Computed values

rhombohedral AlBiO₃ (space group R3c, No. 161), biaxially strained by +1.6% in the (112̄0) plane by r²SCAN → strain normal to the (11-20) plane -0.678 %
HgCd₄S₄Se (space group R3m, No. 160) by r²SCAN+SOC → computed band gap 0.73 eV
Sn₂Si₅Ge (space group Pm, No. 6) by r²SCAN → density 3.938 g/cm³, mean distance to the nearest neighbour 2.416 Å, lattice constant a 6.701 Å, lattice constant b 4.038 Å, lattice constant c 7.022 Å, β of the conventional cell 90.03 °
Mo₂W₂TaC₅ (space group P3m1, No. 156) by DFT-LDA (remark: doubtful: it includes the strain energy of another functional's geometry) → formation energy -0.23 eV/atom
Li₂Ca₂SeTeF₂ (space group P4mm, No. 99) by HSE → elastic constant C13 30.25 GPa, elastic constant C33 78.28 GPa, elastic constant C44 25.80 GPa, Poisson's ratio (Hill average) 0.261, longitudinal speed of sound in a polycrystal 4.778 km/s, transverse speed of sound in a polycrystal 2.717 km/s
ScNa₂Cl₅ (space group P4/mmm, No. 123) by GGA-PBEsol (remark: without LO-TO splitting) → highest zone-center phonon 383 cm-1
MgSnP2O8 (space group C2/m), -1% biaxial strain in the (100) plane by DFT-LDA → computed band gap 3.04 eV
AuNb₃ (space group Cmmm, No. 65) by PET-MAD-S 1.6 (machine-learned potential) → volume 17.9 Å³/atom [lab value: AuNb3 (Pm-3n): volume 17.73 Å³/atom (diffraction)]
InGaSe2I2 (space group Cm), +1.5% biaxial strain in the (010) plane, other dimensions held by PET-OMat-S+D3(BJ) (machine-learned potential) (remark: without LO-TO splitting) → highest zone-center phonon 251 cm-1
Zn₃HgSe₄ (space group P3m1, No. 156) by r²SCAN → formation energy -0.67 eV/atom
VNbMgO₂F₈ (space group Cm, No. 8) by SevenNet-l3i5+D3(BJ) (machine-learned potential) → bulk modulus 25 GPa
Al₂TiMg₅ (space group C222, No. 21) by r²SCAN (remark: without LO-TO splitting) → highest zone-center phonon 301 cm-1
Cu2CdPbSTe3 (space group Cm) by r²SCAN → density 6.241 g/cm³, mean distance to the nearest neighbour 2.484 Å, lattice constant a 8.689 Å, lattice constant b 8.656 Å, lattice constant c 7.476 Å, β of the conventional cell 125.4 °
Ba₄AsTe₂I (space group I4/mmm, No. 139), fixed Ba₄SbTe₂I cell by DFT-LDA → computed smallest direct gap 1.066 eV
Co₂Ru₃Mo (space group P6̄m2, No. 187) by DFT-LDA → computed band gap 0.00 eV
B2 cobalt monoaluminide (space group Pm3̄m, No. 221), [110]–[001] shear strain: +2.4% by PBEsol+DMFT → largest lasting moment of a d shell in the paramagnet 0.145 μB, largest instantaneous moment of a d shell 1.313 μB, mass enhancement of the quasiparticles 1.379
CuNb₂Zr₂ (space group I4/mmm, No. 139) by r²SCAN → density of states within about 0.2 eV of the Fermi level 1.035 states/eV per atom, Drude plasma energy (mean over directions) 4.575 eV, Drude plasma energy (in the basal plane) 5.076 eV, Drude plasma energy (along c) 3.356 eV, resistivity times mean free path, ρλ (mean over directions) 9.710 10⁻¹⁶ Ω m², resistivity times mean free path, ρλ (in the basal plane) 8.073 10⁻¹⁶ Ω m²
wurtzite InP (space group P63mc), -1.6% biaxial strain in the (11-20) plane by WC → energy relative to the unstrained cell 5.153 meV/atom, mean in-plane stress, positive in tension -2.018 GPa
Mg₂Be₂STe₃ (space group Pmm2, No. 25) by MS-PBEl → volume 25.6 Å³/atom
Hf2CO (space group P4/mmm) by r²SCAN → density of states within about 0.2 eV of the Fermi level 0.324 states/eV per atom, mean Fermi velocity 8.187 10⁵ m/s
Cu₄Mg₄As₃P (space group I4mm, No. 107) by DFT-LDA (remark: doubtful: it includes the strain energy of another functional's geometry) → energy of mixing from MgCuAs and MgCuP in the P4/nmm structure 3.080 meV/atom
Rb2PdF3Br (space group Amm2) by r²SCAN → density 4.354 g/cm³, mean distance to the nearest neighbour 2.284 Å, lattice constant a 3.860 Å, lattice constant b 10.30 Å, lattice constant c 7.948 Å, mean distance from the Br site to its first shell of neighbours 2.407 Å
WPd2 (space group Immm), +2% biaxial strain in the (001) plane by r²SCAN → lattice constant a 2.807 Å, lattice constant b 4.018 Å, lattice constant c 8.097 Å, density 14.42 g/cm³, mean distance to the nearest neighbour 2.695 Å, shortest distance from Pd to its first shell of neighbours 2.691 Å
AgRb₃I₄ (space group Cmmm, No. 65) by GGA-PBEsol → volume 43.2 Å³/atom
Cs2AgBiCl6 double perovskite (space group Fm-3m), -1.6% biaxial strain in the (001) plane by HSE → computed smallest direct gap 3.783 eV
Y2Cu2GeSn (space group P-6m2) by GGA-PBEsol → density of states within about 0.2 eV of the Fermi level 0.355 states/eV per atom, shear modulus (Hill average) 55.67 GPa, Young's modulus (Hill average) 138.4 GPa, elastic constant C11 193.8 GPa, elastic constant C12 68.39 GPa, elastic constant C13 57.29 GPa
Li₄RbCsF₆ (space group Cmmm, No. 65) by GGA-PBEsol → bulk modulus 48 GPa
CaBaS₂ (space group R3̄m, No. 166), biaxially strained by +1.6% in the (0001) plane by GGA-PBEsol → volume 27.3 Å³/atom
Tl₅Cl₂Br₃ (space group C2/m, No. 12) by DD-r²SCANH → computed band gap 3.72 eV
Mg₂HgS₂Se (space group R3m, No. 160) by MACE-MPA-0+D3(BJ) (machine-learned potential) → highest zone-centre vibration of the computed cell 341.1 cm⁻¹
SnHgAg₂S₂Se₂ (space group C2, No. 5) by HLE17 → electron effective mass 0.11 m_e
SrCa₂I₆ (space group P6̄2m, No. 189) by r²SCAN (remark: without LO-TO splitting) → highest zone-center phonon 143 cm-1